LDA gives rhombohedral MgO2Zn in R-3m a volume per atom of 9.4 Å3/atom.

PBEsol gives B2 cesium chloride (+1.5% biaxial strain parallel to (001), zero out-of-plane strain) (remark: without LO-TO splitting) a top zone-centre optical mode of 84 cm^-1. Measurements on CsCl (Pm-3m) find a highest zone-centre phonon of 101 cm⁻¹ (film, far-infrared transmission).

r2SCAN+D4 predicts that tetragonal BGaSb2 in P-4m2 has a volume per atom of 23.0 Å3/atom.

revPBE gives Pd3Cd3Sb2 in Pm a density of states at the Fermi energy of 0.393 states/eV per atom.